DFT results

Within SevenNet-0+D3(BJ) (machine-learned potential), MgZn3O4 (Cc) is found to have a heat of formation of -1.8 eV per atom.

Within HSE06, PbTiSr2O6 (#38) is found to have a calculated bandgap of 2.1 eV.

MoCrN2 (#8) was studied in GGA-PBEsol, where its V/N equals 10 Å3/atom.

Within PW91, Nb2CaO6 (#136) (-3.6% biaxial strain in (001), no Poisson relaxation) is found to have an average electron effective mass of 1.16 mₑ.

cubic Y2O3 (Ia-3) was studied in r2SCAN+D3(BJ), where its Poisson's ratio (Voigt–Reuss–Hill average) equals 0.309, its polycrystalline longitudinal sound velocity equals 6.888 km/s, its transverse acoustic velocity v_T in polycrystalline form equals 3.620 km/s and its θ_D from elastic constants equals 490.7 K. When it is measured, the Poisson's ratio is 0.292 (cubic, polycrystal, 298 K, resonance), the longitudinal speed of sound is 6.66 km/s (cubic, polycrystal, 298 K, resonance), the transverse speed of sound is 3.67 km/s (polycrystal, 99.99% dense, ultrasonic pulse-echo) and the Debye temperature is 451 K.

AlScLu2O6 (#87) was studied in GGA-PBEsol, where its V/N equals 11 Å3/atom.

Within LDA, ordered Hf0.75Ti0.25O2 (#38) is found to have a calculated minimum direct band gap of 2.844 eV.

Within PBE+U, Mn3Y2Li2O10 (#139) is found to have a net magnetization of 0.5 μB/atom.